How well do first-principles methods describe C6H6N4O3Pb (P-1)?

Volume: calculated: r2SCAN+rVV10 10.23 Å³/atom | measured: 10.57 Å³/atom (150 K, diffraction)